Compound	Space group	Case	Functional	Remark	Result	lab value
CuNiTa	P-6m2	(11-20) face, 10.3 Å thick	LDA	doubtful: it includes the strain energy of another functional's geometry	surface energy per unit area 2.9 J m-2	-
Br3InMg	Pnma	(001) face, 7.6 Å thick	PBEsol	-	electron affinity χ 3.0 eV	-
B2S4Sr	Cc	Cl_S (site 2 of 4), site fraction 1/24	MVS	-	total magnetization of the cell 1.013 μ_B; largest on-site spin moment 0.287 μ_B	-
CaN2Sn	I-42d	C_N, site fraction 1/16	HISS	-	calculated maximum bandgap in the neighbourhood of the Fermi energy 2.446 eV; calculated ε(lowest unoccupied) − ε(highest occupied) 2.446 eV; total magnetization of the cell 1 μ_B; largest on-site spin moment 0.576 μ_B	undoped CaN2Sn (R-3m): band gap 2.3 eV (UV-vis diffuse reflectance)
MgLaPdSi2	I-4m2	(100) surface, 8.3 Å film	PET-MAD-S 1.6 (machine-learned potential)	-	surface energy per unit area 1.4 J m-2	-
ordered Mg0.2Cd0.8S0.6Se0.4	Cm	-	evGW@r²SCAN	-	calculated maximum bandgap in the neighbourhood of the Fermi energy 2.368 eV; calculated ε(lowest unoccupied) − ε(highest occupied) 2.368 eV	-
stannite-type Cu2SiTe4Zn	-	Ag_Zn, site fraction 1/4	r2SCAN	-	substitutional energy 0.8 eV	-
ordered Cs1.5Rb0.5KBi	P3m1	neutral Va_K (9-fold site), 32-atom supercell, elemental reference states	PET-MAD-S 1.6 (machine-learned potential)	-	formation enthalpy 1.0 eV	-
AlGe2MgY	P3m1	-	r²SCAN+SOC	-	average DOS within approximately ±0.4 eV of the Fermi level 0.132 states/eV per atom	-
Al3LaSc2	P4/mmm	-	PBEsol	without LO-TO splitting	highest-frequency Γ mode without LO–TO splitting 276 cm⁻¹	-
STeW	Pmma	2D form, 2 ML	PET-OMAD-S+D3(BJ) (machine-learned potential)	-	cleavage energy E_cl 1.0 J m-2	-
PuTe2	P4/nmm	(001) face, 8.7 Å thick	HSE06	-	vacuum work function 4.4 eV	-